IrPb (P63/mmc) by AM05 -> density of electronic states g(E) within roughly 0.4 eV on either side of the Fermi level 0.590 states/eV per atom
ordered GeSe0.75Te0.25 (Cmmm) by PBEsol -> arithmetic mean of the Voigt and Reuss shear moduli 46.34 GPa, E_Hill 111.7 GPa, polycrystalline Poisson's ratio ν (Hill average) 0.205, polycrystalline longitudinal elastic wave velocity v_l 4.552 km s⁻¹, transverse sound velocity v_t of the polycrystalline aggregate 2.772 km s⁻¹, elastic-constant Debye temperature T_D 322.7 K
Rb2ZnGeTe4 (I-42m) by HSE06 -> unit cell dimension a 8.900 angstrom, cell parameter along the c axis 7.108 angstrom, density 4.833 g/cm³, mean nearest-neighbour distance 2.856 angstrom
K2MgGeS4 (I-42m) by PBEsol -> m_e* 0.66 m_e
clinosafflorite (CoAs2), +1% [010] uniaxial strain, lateral dimensions fixed by PET-OMat-S (machine-learned potential) -> E_strain 1.399 meV atom⁻¹, tension-positive uniaxial stress 2.859 GPa
Ga2SeI4 (I4/mmm) by optB88-vdW -> hole effective mass (harmonic mean over directions) 0.881 m_e
BaPd3Ga2 (P6/mmm) by PBEsol -> density of electronic states g(E) within roughly 0.2 eV on either side of the Fermi level 0.255 states/eV per atom, arithmetic mean of the Voigt and Reuss shear moduli 48.17 GPa, E_Hill 125.8 GPa, elastic stiffness c11 166.1 GPa, elastic stiffness c12 63.08 GPa, elastic stiffness c13 80.61 GPa
ordered Ba0.25Sr0.5Ca0.25Te (Cmmm) by r2SCAN -> formation energy -2.02 eV per atom
ordered AlP0.2As0.4Sb0.4 (Imm2) by HSE06 -> computed E_g 1.60 eV
Ce2AuZnSi2 (P-6m2) by SevenNet-0 (machine-learned potential) (remark: without LO-TO splitting) -> highest Γ-point phonon frequency 316 cm^-1
InGa2Al2As5 (Cm) by PET-OMat-S (machine-learned potential) (remark: without LO-TO splitting) -> highest Γ-point phonon frequency 344 cm^-1
Eu2PdCuP2 (P-6m2), in the Ca2PdCuP2 lattice by MACE-MPA-0 (machine-learned potential) -> wavenumber of the lowest-lying optical phonon at the Brillouin zone centre (negative if imaginary) 80.00 cm^-1
Au4Si (I-42m) by r2SCAN -> unit cell dimension a 5.734 angstrom, cell parameter along the c axis 5.497 angstrom, density 14.99 g/cm³, mean nearest-neighbour distance 2.492 angstrom, average distance d_avg from Si to the 8 nearest atoms 2.522 angstrom
MgAl2SeS2Te (P1) by PBEsol -> computed E_g 2.27 eV
cubic perovskite CaNbO3 by r2SCAN-L -> computed E_g 0.00 eV
AuSn2 (R-3m) by PBEsol -> formation energy -0.15 eV per atom; vs experiment: AuSn2 (Pbca): formation enthalpy = -42.61 kJ/mol (solution calorimetry)